Task: estimate the LDA result for C2F6Se (P21/m) (at 3 gigapascals).
Answer: computed E_g^dir 2.736 eV

Task: estimate the N12-SX result for phenanthrene (C14H10) (at 2 gigapascals).
Answer: computed E_g^dir 3.441 eV

Q: What does HSE06 give for ScAgSe2 (P-3m1)?
A: The computed E_g^dir is 2.275 eV and the m_h* (harmonic average over directions) is 0.292 m_e.

Task: estimate the r2SCAN result for GaBN2 (P-4m2).
Answer: computed E_g^dir 3.942 eV

Task: estimate the PBEsol result for In2GaAl2N5 (I-4m2).
Answer: computed E_g^dir 0.967 eV

Q: What does HSE06+D3 give for C6H4N2O4 (P21/c)?
A: The computed E_g^dir is 3.615 eV.

Task: estimate the HSE06 result for GaAlBP3 (Cm).
Answer: computed E_g^dir 1.871 eV, m_h* (harmonic average over directions) 0.290 m_e, G_VRH 72.54 GPa, VRH Young's modulus 177.7 GPa, ν_H 0.225 and Vickers hardness H_V from an empirical formula 10.95 GPa

Q: What does HSE06+D3 give for 1T-PtS2 (P-3m1) (shear strain of +4.5% between the [11-20] and [0001] directions)?
A: The computed E_g^dir is 1.560 eV, the E(ε) − E(0) is 2.638 meV atom⁻¹ and the shearing stress is 1.025 GPa.

Q: What does DD-r²SCANH give for CuNbO3 (C2/m) (+1.5% uniaxial strain along [100])?
A: The computed E_g^dir is 2.620 eV.
In experiments on unstrained CuNbO3 (C2/m), the smallest direct gap is 2.09 eV (powder, diffuse reflectance).

Q: What does HSE12s give for Sc2CI2 (P-3m1)?
A: The computed E_g^dir is 2.024 eV.

Task: estimate the M11 result for GeCl4 (I-42m) (at 6 gigapascals).
Answer: computed E_g^dir 10.39 eV

Q: What does HSE06 give for Sn2Sb2Te3S2 (Cm)?
A: The computed E_g^dir is 0.465 eV.

Task: estimate the PBEsol result for Fr3HF2 (P-3m1).
Answer: computed E_g^dir 2.907 eV

Q: What does rev-vdW-DF2 give for HfTi2S2Se4 (P3m1) (with the lattice vectors of HfZr2S2Se4) (remark: doubtful: the gap is so narrow that the bands may be crossed or inverted)?
A: The computed E_g^dir is 0.137 eV.

Task: estimate the HSE06 result for Rb5AgO2Se (P4/mmm).
Answer: computed E_g^dir 2.470 eV

Task: estimate the HSE06+D3 result for CS2 (P42/mnm) (at 1.5 GPa).
Answer: computed E_g^dir 3.604 eV

Task: estimate the rev-vdW-DF2 result for B3N2P (Fmm2) (at 2 gigapascals) (remark: doubtful: the gap is so narrow that the bands may be crossed or inverted).
Answer: computed E_g^dir 0.367 eV

Task: estimate the GW (G₀W₀@r²SCAN) result for Na2H4InO4I (P4/nmm).
Answer: computed E_g^dir 5.734 eV

Q: What does LDA give for MgCd3SeTe3 (P3m1) (-1.2% biaxial strain parallel to (0001))?
A: The computed E_g^dir is 0.403 eV.

Q: What does HSE12 give for MgBe3Ge4P8 (C2) (-0.75% biaxial strain parallel to (001))?
A: The computed E_g^dir is 1.989 eV.

Task: estimate the HSE06+D3(BJ) result for anorpiment (As2S3) (P-1) (at 2 gigapascals).
Answer: computed E_g^dir 2.640 eV, m_h* (harmonic average over directions) 1.108 m_e and median of the energy distribution of optical transitions 5.846 eV
When As2S3 (phase not stated) at ambient pressure is measured, the smallest direct gap is 2.9 eV (single crystal, optical absorption and reflectivity).

Task: estimate the HSE06+D3 result for C6H7FO3 (P1) (at 2 gigapascals).
Answer: computed E_g^dir 6.878 eV and m_h* (harmonic average over directions) 6.069 m_e

Q: What does HSE06 give for inverse perovskite Sr3GeO (Pnma) (+1.5% equibiaxial strain in (001), other strain components zero)?
A: The computed E_g^dir is 0.907 eV.

Q: What does HLE17 give for 2H-ScCuO2 (shear strain of +1.2% between the [1-100] and [11-20] directions)?
A: The computed E_g^dir is 3.036 eV.
In the lab, unstrained ScCuO2 (3-layer polytype, R-3m) shows an optical gap of 3.88 eV (powder, UV-vis absorption spectra).

Q: What does PBEsol give for HgBe4SSe4 (R3m)?
A: The computed E_g^dir is 0.640 eV.

Task: estimate the rVV10 result for SiBi4Se7 (P-3m1) (-3% biaxial strain parallel to (0001)).
Answer: computed E_g^dir 0.346 eV

Q: What does HSE06 give for La2Sn2O7 (Fd-3m)?
A: The computed E_g^dir is 4.480 eV.
In the lab, it shows an optical gap of 3.93 eV (cubic, hydrothermal powder, 13 nm crystallites, from absorption edge, UV-vis diffuse reflectance).

Task: estimate the HSE06 result for HgCdSeTe (P3m1).
Answer: computed E_g^dir 0.236 eV

Task: estimate the HSE12s result for PbMgSe2 (Pmmn) (shear strain of +3% between the [010] and [100] directions).
Answer: computed E_g^dir 1.906 eV

Q: What does DD-r²SCANH give for C20H8S2 (P21/c)?
A: The computed E_g^dir is 3.087 eV.

Q: What does HISS give for Na2SiMoN4 (I-4)?
A: The computed E_g^dir is 4.255 eV.

Task: estimate the GFN1-xTB (tight binding) result for W4S3Se5 (Pm) (+1.6% equibiaxial strain in (001), other strain components zero) (remark: doubtful: it relaxed to a cell whose proportions differ from the given one's by over 8%).
Answer: computed E_g^dir 1.629 eV